Calculated properties

With PBE+D3, we obtain for lutetium monosulfide in F-43m, No. 216 a formation energy of -1.60 eV per atom. In the lab, LuS (Fm-3m) shows a formation enthalpy of -416.6 kJ/mol (powder, 298 K, Knudsen effusion mass spectrometry with Gibbs-Duhem integration). Calculations on α-zirconium nitride iodide with vdW-DF2 (remark: doubtful) yield a hole mass (harmonic mean over directions) of 0.431 m_e. Calculations on AgNi2Ti in Fm-3m, No. 225 with EAM (force field) yield a volume of 14.5 Å³ per atom. Calculations on MoReS3Se in Pmm2, No. 25 with PBE+D3(BJ) yield a lattice constant a of 3.140 Å, a lattice constant b of 12.23 Å, a lattice constant c of 5.500 Å, a density of 7.191 g/cm³, a mean distance to the nearest neighbour of 2.413 Å and a shortest distance from Se to its first shell of neighbours of 2.532 Å. With GLLB-SC, we obtain for cubic Na3SbSe4 in I-43m a theoretical band gap of 2.05 eV. Calculations on Cl3GaI3Sb in P3, No. 143 with r2SCAN+D3(BJ) yield a theoretical smallest direct gap of 2.135 eV. Calculations on Ba in Im-3m with optB88-vdW yield a volume of 60.0 Å³ per atom. As measured, it has a volume of 63.44 Å³/atom (300 K, diffraction). Calculations on Mo2Re2S5Se3 in Pm, No. 6 (uniaxial strain ε = +1.6% along [010]) with DFT-LDA (remark: doubtful) yield a density of states within about 0.4 eV of the Fermi level of 0.456 states/eV per atom. With GGA-PBE, we obtain for Al2N4NbO2Ta in P1, No. 1 (uniaxial [100] strain of -2.4%, laterally clamped) (remark: doubtful) an electron effective mass of 3.84 electron masses. Calculations on Ba2HfTaO6 in P4/mmm (-1.2% uniaxial strain along [001]) with GGA-PBE yield a volume of 14.4 Å³ per atom. Calculations on CdSnSTe in R3m with MACE-MPA-0 (machine-learned potential) yield an elastic constant C44 of 6.28 GPa, a Poisson's ratio (Hill average) of 0.394, a longitudinal speed of sound in a polycrystal of 2.663 km/s, a transverse speed of sound in a polycrystal of 1.113 km/s and an elastic Debye temperature of 124.8 K. Calculations on GeS4Se4SiSn2 in C2, No. 5 with PBEsol0 yield a theoretical smallest direct gap of 3.490 eV. With GGA-PBE, we obtain for GeS3SeW in P3m1, No. 156 (P = 3 GPa) a density of states within about 0.2 eV of the Fermi level of 0.321 states/eV per atom. With SevenNet-l3i5 (machine-learned potential), we obtain for CuNbO3 in R-3c, No. 167 (uniaxial strain ε = -3% along [11-20]) an energy relative to the unstrained cell of 4.185 meV/atom and a uniaxial stress, positive in tension of -3.854 GPa. Calculations on CdHgS4Zn2 in P3m1, No. 156 with r²SCAN yield an electron effective mass of 0.15 electron masses. Calculations on MnNPSn in P3m1, No. 156 (uniaxial strain ε = +1% along [1-100]) with SCAN yield a magnetic moment of 0.70 μB per atom. With GGA-PBEsol, we obtain for Ge3Sn in P-3m1, No. 164 ((0001) biaxial strain, ε = +4.5%) a volume of 27.6 Å³ per atom. With GGA-PBE, we obtain for AsBiMnTi in P3m1, No. 156 (with the lattice vectors of MnTiAsSb) a mean distance to the nearest neighbour of 2.581 Å and a mean distance from the Bi site to its 6 nearest neighbours of 2.787 Å. Calculations on a two-dimensional structure of bismuth oxybromide with HSE yield a theoretical smallest direct gap of 4.063 eV. With GGA-PBEsol, we obtain for HfO8Zr3 in Amm2, No. 38 ((010) biaxial strain, ε = +3%) a longest distance from Zr to its first shell of neighbours of 2.098 Å and a strain normal to the (010) plane of -2.227 %. Calculations on FeSTe in P21/c, No. 14 (uniaxial [010] strain of +2%, laterally clamped) with PET-OMAD-S (machine-learned potential) yield an energy relative to the unstrained cell of 4.341 meV/atom and a uniaxial stress, positive in tension of 4.011 GPa. With MACE-MPA-0 (machine-learned potential), we obtain for Ge3Mg4N8Si in P1, No. 1 a bulk modulus of 133 GPa. Calculations on TaNbCo6 in P-6m2 (-2.4% uniaxial strain along [0001]) with r²SCAN yield a volume of 11.6 Å³ per atom. Calculations on rock-salt NaF in Fm-3m with GW (G0W0 from PBE) yield a theoretical smallest direct gap of 10.85 eV. When NaF (Fm-3m) is measured, the band gap is 11.5 eV (approximate). With r²SCAN, we obtain for AsCaO6V in Cm, No. 8 (biaxially strained by +1% in the (001) plane, cell otherwise fixed) (remark: doubtful) a hole mass (harmonic mean over directions) of 6.805 m_e. With TPSS, we obtain for Ta2CrC3 in Immm a theoretical band gap of 0.00 eV. Calculations on AsCdClZn in R3m, No. 160 with PET-OMAD-S (machine-learned potential) yield a volume of 25.5 Å³ per atom. With GGA-PBE, we obtain for Fe2WMoO8 in P2 (-1.6% biaxial strain in the (010) plane) a longest distance from O to its first shell of neighbours of 2.161 Å and a strain normal to the (010) plane of 1.688 %. Calculations on SSeZn2 in P3m1, No. 156 ((0001) biaxial strain, ε = +1%) with mBJ yield an electron effective mass of 0.24 electron masses. With PET-OMat-S (machine-learned potential), we obtain for Ag6Co5Ir in P3m1, No. 156 an elastic constant C44 of 29.17 GPa, a Poisson's ratio (Hill average) of 0.352, a longitudinal speed of sound in a polycrystal of 4.236 km/s, a transverse speed of sound in a polycrystal of 2.024 km/s and an elastic Debye temperature of 276.5 K. Calculations on hcp titanium with PET-OMAD-S (machine-learned potential) yield a lowest optical phonon at the zone centre (negative if imaginary) of 134.2 cm⁻¹. With GGA-PBE, we obtain for PbSc2Zn in P4/mmm, No. 123 a formation energy of -0.34 eV per atom.